Computed values

Calculations on BaYbP2O6 [P312] with r²SCAN+rVV10 yield a theoretical bandgap energy of 0.3 eV.
Calculations on TaMnFe4Ge2 [R-3m] with DFT-PBE yield a crystal density of 10.23 g/cm3, a formation energy with respect to competing phases of 5 meV per atom, an E_coh per atom of 5.06 eV per atom and a D(EF) of 0.54 per eV per atom.
With DFT-r2SCAN, we obtain for LiHg2InTe4 [I-42m] an ε∞ (r2SCAN) of 9.09.
Calculations on LiNiPd2 [I4/mmm] with DFT-r2SCAN yield a net magnetization of 0.3 μB per atom.
With DFT-r2SCAN, we obtain for barium vanadium sulfide [F222] a site magnetic moment (max.) of 1.60 μB, a magnetic polarization J of 0.00 T and an energy by which FM order is favored over the best competing order of -8 meV per magnetic atom.
Calculations on AgHgSI [Pmma] with DFT-PBE yield a crystal density of 6.30 g/cm3, a formation energy with respect to competing phases of -2 meV per atom and an E_coh per atom of 1.99 eV per atom. Experimentally, AgHgSI (low-temperature orthorhombic) has a density of 6.68 g/cm³ (X-ray density).
With DFT-r2SCAN, we obtain for IrSiP [Pmn21] a formation energy of -0.6 eV per atom.
With r²SCAN+D4, we obtain for C4N4S [Cm] a volume of 20 Å³ per atom.
Calculations on GdPd2Ge2 [I4/mmm] with DFT-r2SCAN yield a volume of 18 Å³ per atom.
With r²SCAN+U, we obtain for Rb2Os2Mo6O27 [P-3] a theoretical bandgap energy of 2.6 eV.
Calculations on KSbO2 [C2/c] with r²SCAN+rVV10 yield a theoretical smallest direct gap of 2.17 eV.
Calculations on FeTa2S6 [Cm] with DFT-HSE06 yield a theoretical bandgap energy of 1.9 eV.
With DFT-r2SCAN, we obtain for NdRu3Si2 [P6/mmm] (remark: 4f moments left out; the magnetic order is undecided) a site magnetic moment (max.) of 0.27 μB, a magnetic polarization J of 0.00 T, an absolute spin polarisation at the Fermi level of 0.0 % and an energy by which FM order is favored over the best competing order of 0.0 meV per magnetic atom.
With DFT-r2SCAN, we obtain for Ba2AgUO6 [I4/m] a crystal density of 7.45 g/cm3 and an E_coh per atom of 5.65 eV per atom.
With DFT-r2SCAN, we obtain for NdFeRh3B [P6/mmm] a formation energy of -0.6 eV per atom.
With DFT-r2SCAN, we obtain for Ca2ErRh2 [Immm] a formation energy of -0.5 eV per atom.
With DFT-PBE, we obtain for RbMnF4 [C2/m] a volume of 20 Å³ per atom. In experiments on RbMnF4 (P21/c), the volume is 15.33 Å³/atom (293 K, diffraction).
With DFT-r2SCAN, we obtain for Ca2MnCo2Ge5 [Ibam] a site magnetic moment (max.) of 3.52 μB, a magnetic polarization J of 0.00 T, an absolute spin polarisation at the Fermi level of 0.0 % and an energy by which FM order is favored over the best competing order of -50 meV per magnetic atom.
With r²SCAN+U, we obtain for LiMn2GeO6 [P-1] a theoretical smallest direct gap of 1.37 eV.
Calculations on rock-salt zirconium monoboride [Fm-3m] with DFT-PBE yield a net magnetization of 0.0 μB per atom.
With r²SCAN+rVV10, we obtain for SrGdBi [I4/mmm] a net magnetization of 2.8 μB per atom.
Calculations on LuCuSe2 [P-421m] with DFT-r2SCAN yield a formation energy of -1.3 eV per atom.
Calculations on Na14Cd2O9 [P-3] with DFT-r2SCAN yield a theoretical bandgap energy of 2.0 eV.
Calculations on YCI [C2/m] with DFT-PBE yield a formation energy of -0.9 eV per atom.
With DFT-r2SCAN, we obtain for Lu3ScO6 [R3] a theoretical bandgap energy of 4.9 eV.
With DD-RSH-CAM with spin-orbit coupling, we obtain for cesium calcium chloride [I4/mcm] a theoretical minimum direct energy gap less the fundamental gap with the dielectric-dependent range-separated hybrid DD-RSH-CAM of 0.00 eV.
With DFT-HSE06, we obtain for CsTl2GaF6 [Cm] a formation energy of -2.5 eV per atom.
With DFT-PBE, we obtain for Y2MgPt2 [P4/mbm] a volume of 22 Å³ per atom.
Calculations on LaIr5B4 [P2/m] with DFT-PBE yield a formation energy of -0.3 eV per atom.
With DFT-PBEsol, we obtain for wulfenite (PbMoO4) [I41/a] a direction-averaged CLTE (PBEsol, full QHA, T = 300 K) of 20.4 ppm/°C and a fraction of the positive thermal expansion canceled by negative-Grüneisen modes at 300 K (PBEsol) of 0.0 %. Measurements on it find a linear thermal expansion coefficient of 18.7 10⁻⁶/K (powder, 298 to 1173 K, high-temperature X-ray diffraction).
With DFT-PBE, we obtain for Hf2Ga7 [P4/mmm] a volume of 18 Å³ per atom.
Calculations on CuAlTe2 [I-42d] with r²SCAN+rVV10 yield a net magnetization of 0.0 μB per atom.